Computed values

[DFT (PBEsol)] InScYN3 (space group P2/m, No. 10): bulk modulus = 184 GPa
[PBE+D3(BJ)] In2SeS (space group R3m, No. 160), neutral native indium interstitial, 28-atom cell: largest shift of a host atom = 0.511 Å
[revPBE+D3] antifluorite Na2S(110) surface, 13.9 Å film: calculated band gap = 2.37 eV
[revPBE] TiH2, slab model of the (110) surface, about 8 Å thick: calculated band gap = 0.00 eV
[DFT (PBEsol)] diamond (C), (110) face, 7.5 Å film, hydrogen-capped: electron affinity = 1.04 eV
[PBE0@PBE] Si2CN4(100) surface (space group Aea2, No. 41), 11.1 Å film: ionization potential = 7.84 eV
[rev-vdW-DF2] Nb2Mo2SSe7 (space group P3m1), neutral Se vacancy (site 4 of 7), 36-atom cell: density of states within about 0.4 eV of the Fermi level = 0.374 states/eV per atom
[r2SCAN meta-GGA] In2Ni3Sb2(001) surface (space group C2/m, No. 12), 15.4 Å film: density of states within about 0.2 eV of the Fermi level = 0.536 states/eV per atom
[DFT (PBE)] TiZrZn2O6 (space group C2/m, No. 12): mean distance from Zr to its 6 nearest neighbours = 2.106 Å, mean distance from Ti to its 6 nearest neighbours = 2.006 Å
[r2SCAN+D3(BJ)] Ga2TeSe (space group Cm): mean electron effective mass = 0.22 electron masses
[WC] RhMg, slab model of the (110) surface, about 11 Å thick: density of states within about 0.2 eV of the Fermi level = 0.794 states/eV per atom
[PBE+D3(BJ)] wurtzite ZnTe (space group P63mc), (10-10) surface, 3.7 Å film: ionization potential = 5.23 eV [measured: ZnTe (F-43m): ionisation energy = 5.79 eV]
[EAM (force field)] PdAu2 (space group Cmcm), (001) surface, 4.1 Å film: surface energy = 1.23 J/m²
[r2SCAN meta-GGA] HfTe2 (space group Fd-3m), (001) surface, 8.4 Å film: mean distance to the nearest neighbour = 2.818 Å, distance between the film's outermost nuclei = 6.266 Å, shortest distance between two atoms = 2.775 Å
[PET-OMAD-S (machine-learned potential)] Ag2NaSbS4(100) surface (space group I-42m, No. 121), 6.1 Å film: surface energy = 0.30 J/m²
[DFT (PBE)] zinc blende BiIn(110) surface, 12.1 Å film: mean distance to the nearest neighbour = 2.948 Å, distance between the film's outermost nuclei = 10.25 Å, shortest distance between two atoms = 2.928 Å
[PBEsol+D3] GaAu(001) surface (space group Pnma, No. 62), 9.4 Å film: work function = 4.29 eV
[DFT-LDA] Ga3PAsSb(11-20) surface (space group P3m1, No. 156), 4.0 Å film: surface energy = 0.59 J/m²
[DFT-LDA] NbTaLiNaO6 (space group R3, No. 146) (remark: doubtful): mean electron effective mass = 1.05 electron masses
[r2SCAN meta-GGA] Al8Te4SeS3, neutral selenium-on-tellurium antisite defect (site 1 of 2) in a sheet, 32-atom cell: height between the outermost atoms = 5.087 Å, mean outward shift of the defect site's first shell of neighbours = -0.060 Å, largest shift of a host atom = 0.089 Å
[DFT-LDA] Fe2CoNi (space group Pmmm), (110) surface, 8.1 Å film: net magnetic moment = 1.84 μB per atom
[PET-OMat-S+D3(BJ) (machine-learned potential)] In2PBr (space group Pmn2_1, No. 31), nanosheet, 1 layer: formation energy = -0.32 eV per atom
[r2SCAN meta-GGA] Al(110) surface, 7.1 Å film: density of states within about 0.2 eV of the Fermi level = 0.374 states/eV per atom
[PBE+D3(BJ)] Ga4Se3S (space group P3m1, No. 156), substitutional tellurium on the selenium site (site 2 of 3), 1 in 12: calculated widest gap near the Fermi level = 0.869 eV, calculated gap between filled and empty levels = 0.869 eV
[revPBE] GeTe, nanosheet: ionization potential = 4.11 eV
[DFT (PBEsol)] NiFe, (101) film, about 10 Å thick ({111} on the underlying cubic axes), with Ru for the outermost Fe: work function = 5.33 eV
[DFT (PBE)] AlB2-type MnB2, substitutional chlorine on the boron site, 1 in 16: substitution energy = 5.84 eV
[r2SCAN meta-GGA] Cd3HgS3Se (space group P3m1, No. 156), neutral missing cadmium atom (next to 4 S), 32-atom cell (remark: doubtful: the moment doesn't fit the electron count, so bands are partly filled on this k-mesh): net spin moment of the cell = 1.462 μB, largest spin moment on one atom = 0.167 μB
[DFT (PBE)] Mo (space group Im-3m), (111) surface, 7.2 Å film: density of states within about 0.2 eV of the Fermi level = 0.947 states/eV per atom
[PET-OMat-S (machine-learned potential)] rock salt PbTe (space group Fm-3m, No. 225): volume = 35.5 Å³ per atom [measured: volume = 33.61 Å³/atom (298 K, diffraction)]
[r2SCAN+rVV10] H2CoO2 (space group C2/m, No. 12), substitutional iron on the cobalt site, 1 in 10: net spin moment of the cell = 1 μB, largest spin moment on one atom = 3.523 μB
[r2SCAN meta-GGA] Ni3Pt2PdGe2Si (space group Pm, No. 6): density of states within about 0.4 eV of the Fermi level = 0.255 states/eV per atom